With DFT-r2SCAN, we obtain for antifluorite Rb2Se (Fm-3m) (at 2 GPa) a volume of 39.2 Å3/atom. Experimentally, Rb2Se (Fm-3m) at ambient pressure has a volume of 42.97 Å³/atom (diffraction).